KNCO [R3m] / PET-OMAD-S (machine-learned potential) / atomic volume 20 Å^3/atom
SrCa2Te3 [P-3m1] / r2SCAN / atomic volume 34 Å^3/atom
TaW₆ [R3̄] / r2SCAN / atomic volume 16 Å^3/atom
KNa₂Ga₃Te₆ [C2/m] / PBEsol / atomic volume 28 Å^3/atom
Hf₄PtCu [P2/m] / PBEsol / atomic volume 18 Å^3/atom
Si₃C [P6̄m2] / Tersoff (force field) / atomic volume 15 Å^3/atom
Ta₂MoGe₂Si₄ [C2] / r2SCAN / atomic volume 15 Å^3/atom
Cs₂ZnSnTeSe₃ [Cm] / HSE06 / atomic volume 35 Å^3/atom
Sn₃SeTe₂ [P3̄m1] / r2SCAN / atomic volume 31 Å^3/atom
FeSn4 [P4/mcc] / MACE-MPA-0 (machine-learned potential) / atomic volume 23 Å^3/atom
Hf₃ZrC₂Sn₂ [P3m1] / PBEsol / atomic volume 17 Å^3/atom
La6Ag2Zn [P-3m1] / r2SCAN+rVV10 / atomic volume 30 Å^3/atom
9R-barium germanate [R3̄m] / rigid-ion Morse (force field) / atomic volume 13 Å^3/atom
BaTl₂Mo₂O₈ [R3̄m] / r2SCAN / atomic volume 18 Å^3/atom
ZnInSn [F4̄3m] / r2SCAN+rVV10 / atomic volume 24 Å^3/atom
Ti₂PdSi₂ [P4/mbm] / PET-OMAD-S (machine-learned potential) / atomic volume 14 Å^3/atom
Be₂Sn₂P₃Bi [P1] / PET-OMat-S (machine-learned potential) / atomic volume 23 Å^3/atom
BaCu2Si [Pmmn] / PET-OMat-S (machine-learned potential) / atomic volume 21 Å^3/atom
Sc2MnC2 [C2/m] / PBEsol / atomic volume 13 Å^3/atom
Mo₃Ir₂Ni [Amm2] / MACE-MPA-0 (machine-learned potential) / atomic volume 14 Å^3/atom
N2S3Cl2 [P21] / HSE06+D3 / atomic volume 22 Å^3/atom
Mg2Cd4SSe5 [P1] / SevenNet-0 (machine-learned potential) / atomic volume 28 Å^3/atom
NbRh [P2/m] / PBEsol / atomic volume 15 Å^3/atom; vs expt.: NbRh (P4/mmm): volume 15.38 Å³/atom (diffraction)
pyrite-type lead dioxide / r2SCAN / atomic volume 13 Å^3/atom; vs expt.: PbO2 (P42/mnm): volume 13.88 Å³/atom (diffraction)
Rh2ZnSn4 [R-3m] / PET-OMat-S (machine-learned potential) / atomic volume 22 Å^3/atom
Si2GeSn [Fmm2] / r2SCAN / atomic volume 25 Å^3/atom
CdSnBi2 [I-42d] / r2SCAN / atomic volume 38 Å^3/atom
AgCdGaTeSe₂ [Cc] / HSE06 / atomic volume 28 Å^3/atom
Cd₄ZnSe₂Te₃ [Imm2] / PBEsol / atomic volume 30 Å^3/atom
MgCd₃TeSe₃ [P1] / HSE06 / atomic volume 30 Å^3/atom
LaY3PtCu3 [Pmm2] / PBEsol / atomic volume 22 Å^3/atom
TiTaW [P3m1] / SevenNet-0 (machine-learned potential) / atomic volume 17 Å^3/atom